Computed values

## wurtzite aluminium antimonide (11-20), 6.5 Å film
HSE06@PBE results
E_vac − E_VBM: 5.33 eV
experiment: AlSb (F-43m): ionisation energy = 5.2 eV

## ordered InSe0.5S0.5 (P63mc), atomically thin sheet, 1 layer
HSE06@PBE results
remark: doubtful
E_vac − E_VBM: 6.72 eV

## fergusonite lanthanum orthoniobate (010), 11.4 Å film
HSE06@PBE results
E_vac − E_VBM: 8.05 eV

## orthorhombic caesium lead bromide (010) (Pnma), 4.5 Å film
GGA-PBEsol results
E_vac − E_VBM: 6.34 eV
experiment: CsPbBr3 (orthorhombic perovskite, Pnma): ionisation energy = 6.53 eV (film, UPS with fitted band onset)

## hexagonal gallium monotelluride, atomically thin sheet, 2 layers
HSE06@PBE results
E_vac − E_VBM: 5.17 eV
experiment: GaTe (C2/m): ionisation energy = 4.95 eV

## rhombohedral moly disulfide, atomically thin sheet, 3 layers
rev-vdW-DF2 results
remark: doubtful
E_vac − E_VBM: 5.57 eV
experiment: MoS2 (2H monolayer, P63/mmc): ionisation energy = 6.02 eV (monolayer, UPS)

## ordered In0.5Ga0.5Se (R3m), atomically thin sheet, 2 layers
optB88-vdW results
remark: doubtful
E_vac − E_VBM: 5.87 eV

## ordered Mg0.5Zn0.5O (010) (Pmmn), 6.4 Å film
revPBE+D3(BJ) results
E_vac − E_VBM: 5.02 eV

## GeP (germanium monophosphide), atomically thin sheet
GGA-PBE results
E_vac − E_VBM: 5.67 eV

## PbS2Sn (10-10) (R-3m), 5.9 Å film
LAK results
E_vac − E_VBM: 4.47 eV

## CaP4SrZn4 (010) (C2/m), 4.0 Å film
HSE06@PBE results
E_vac − E_VBM: 4.78 eV

## VBr3 (vanadium tribromide) (R-3), atomically thin sheet, 1 layer
HSE results
E_vac − E_VBM: 7.48 eV

## AgLiSe (100) (P21), 12.3 Å film
vdW-DF-cx results
E_vac − E_VBM: 5.01 eV

## zincblende Si0.5Ge0.5 (110) (F-43m), 4.0 Å film, hydrogen-capped
GGA-PBE results
E_vac − E_VBM: 5.04 eV

## BCa3N3 (110) (P4/mmm), 7.6 Å film
LDA results
E_vac − E_VBM: 3.25 eV

## PbSe2Zn (R3m), atomically thin sheet, 2 layers
HSE03 results
remark: doubtful
E_vac − E_VBM: 6.01 eV

## ZnSe (zinc monoselenide), (110) thin film, about 10 Å thick, with O for the outermost Se
GGA-PBEsol results
E_vac − E_VBM: 5.29 eV

## ordered In0.5Ga0.5S (P63mc), atomically thin sheet, 1 layer
LDA results
remark: doubtful
E_vac − E_VBM: 6.67 eV

## W2MoS6 (Cm), sheet, 1 layer
rev-vdW-DF2 results
E_vac − E_VBM: 5.93 eV

## Pb2S3Sn (010) (Immm), 8.8 Å film
GGA-PBEsol results
E_vac − E_VBM: 4.17 eV

## N3Ta2V (10-11) (P-62m), 4.8 Å film
GGA-PBEsol results
E_vac − E_VBM: 4.05 eV

## GaAl2SbAs2 (I-4m2), (100) surface, 4.2 Å film
r²SCAN results
E_vac − E_VBM: 5.29 eV

## CdI2-type magnesium diiodide, atomically thin sheet, 2 layers
PBE+D3(BJ) results
E_vac − E_VBM: 6.33 eV

## galena (lead monosulfide), (001) surface, 8.9 Å film
r²SCAN results
E_vac − E_VBM: 4.50 eV
experiment: PbS (Fm-3m): ionisation energy = 5 eV (photoemission threshold)

## C2InV (10-10) (P63mc), 5.9 Å film
optB88-vdW results
E_vac − E_VBM: 4.93 eV

## ordered Cd0.5Hg0.5S (11-20) (P3m1), 6.3 Å film
LDA results
E_vac − E_VBM: 6.17 eV

## alpha-germanium(II) sulfide, atomically thin sheet, 2 layers
rev-vdW-DF2 results
E_vac − E_VBM: 5.11 eV
experiment: GeS (orthorhombic (GeS-type, Pnma)): ionisation energy = 5.7 eV (photoemission)

## ordered Sn0.5Si0.5O2 (010) (Cmmm), 9.7 Å film
PBE0@PBE results
E_vac − E_VBM: 8.68 eV

## MgS2Se2Zn3 (11-20) (P3m1), 6.0 Å film
PBEsol+D3 results
E_vac − E_VBM: 5.90 eV

## Ag2BaS2 (10-11) (P-3m1), 13.5 Å film
HSE06@PBE results
E_vac − E_VBM: 5.61 eV

## S6Sn2Ti, atomically thin sheet
GGA-PBEsol results
E_vac − E_VBM: 6.37 eV

## Al2AsInSb2 (010) (Cm), 4.4 Å film
PBE+D4 results
E_vac − E_VBM: 5.14 eV